FeNbF6 (space group Fm-3m), at 1.5 GPa by rVV10 → magnetic moment 0.4 μB per atom
PbSnMgTe3 (space group Imm2), +1% biaxial strain in the (100) plane by GW (G₀W₀@HSE06) → calculated band gap 0.5 eV
CBrN (space group Pmmn) by DFT (LDA) (remark: doubtful) → hole mass (harmonic mean over directions) 1.942 m_e
Sc8AsP3S4 (space group R-3m) by DFT-r2SCAN → formation energy -2.0 eV per atom
AgIn2LaBi2 (space group P-3m1) by MACE-MPA-0 (machine-learned potential) → elastic constant C11 53.15 GPa, elastic constant C12 53.71 GPa, elastic constant C13 41.84 GPa, elastic constant C33 59.36 GPa, elastic constant C44 12.55 GPa
Pt6AgAu (space group P4/mmm), +3% biaxial strain in the (001) plane by DFT-PBEsol → density of states within about 0.2 eV of the Fermi level 0.938 states/eV per atom, mean in-plane stress, positive in tension 5.005 GPa
C8H6Cl4 (space group P-1) by r2SCAN+D4 → formation energy -0.2 eV per atom
ThSi2-type BaGe2 (space group I41/amd) by rMS-RPBEl → density of states within about 0.2 eV of the Fermi level 0.393 states/eV per atom
cubic Ba2BiTaO6 (space group Fm-3m) by DFT-r2SCAN → volume 16 Å³ per atom
PuTl3 (space group Pm-3m) by HSE03 → calculated band gap 0.0 eV
AuPbAs (space group P2_13) by DFT-PBEsol → Poisson's ratio (Hill average) 0.417, longitudinal speed of sound in a polycrystal 2.889 km/s, transverse speed of sound in a polycrystal 1.092 km/s, elastic Debye temperature 129.3 K
HgB2GeO6 (space group R-3) by MACE-MPA-0 (machine-learned potential) → elastic constant C44 17.07 GPa, Poisson's ratio (Hill average) 0.359, longitudinal speed of sound in a polycrystal 5.413 km/s, transverse speed of sound in a polycrystal 2.541 km/s, elastic Debye temperature 389.5 K
Fe3C2 (space group Cmcm) by rev-vdW-DF2 (remark: doubtful: it includes the strain energy of another functional's geometry) → formation energy 0.1 eV per atom
Fe6TlGe (space group P4/mmm) by PET-OMat-S (machine-learned potential) → shear modulus (Hill average) 53.03 GPa, Young's modulus (Hill average) 138.6 GPa, elastic constant C11 156.0 GPa, elastic constant C12 93.41 GPa, elastic constant C13 107.0 GPa, elastic constant C33 149.9 GPa
Sr2MgNbO6 (space group C2/m), +3% biaxial strain in the (001) plane by DFT-r2SCAN → volume 13 Å³ per atom
spinel ZnGa2O4 (space group Fd-3m), +1.6% uniaxial strain along [001], other dimensions held by GLLB-SC → electron effective mass 0.28 electron masses
AlIn2GaN4 (space group I-4) by PET-OMat-S (machine-learned potential) → formation energy -0.4 eV per atom
Li4NCl (space group R-3m), +3% biaxial strain in the (10-10) plane by WC → volume 13 Å³ per atom
AgNi8In3 (space group R3m), +1% biaxial strain in the (10-10) plane by DFT-PBEsol → volume 13 Å³ per atom
MnB (space group Cmcm), +2% biaxial strain in the (001) plane by PBEsol+DMFT → largest lasting moment of a d shell in the paramagnet 1.157 μB, largest instantaneous moment of a d shell 2.201 μB, mass enhancement of the quasiparticles 2.768
NaGaCl3Br (space group Cm), Cm order with 50% unlike pairs by MACE-MPA-0 (machine-learned potential) → volume 34 Å³ per atom
γ-lithium phosphate, +3% biaxial strain in the (010) plane, other dimensions held by DFT-PBEsol → calculated smallest direct gap 5.490 eV; vs measured: unstrained Li3PO4 (Pnma): optical gap = 8.37 eV (single crystal, 78 K, optical absorption edge at K = 100 cm-1)
MoRu (space group R-3m) by DFT (LDA) → density of states within about 0.2 eV of the Fermi level 1.000 states/eV per atom, mean Fermi velocity 5.682 10⁵ m/s
La4SbSe2S (space group Fmmm) by WC → density of states within about 0.4 eV of the Fermi level 0.583 states/eV per atom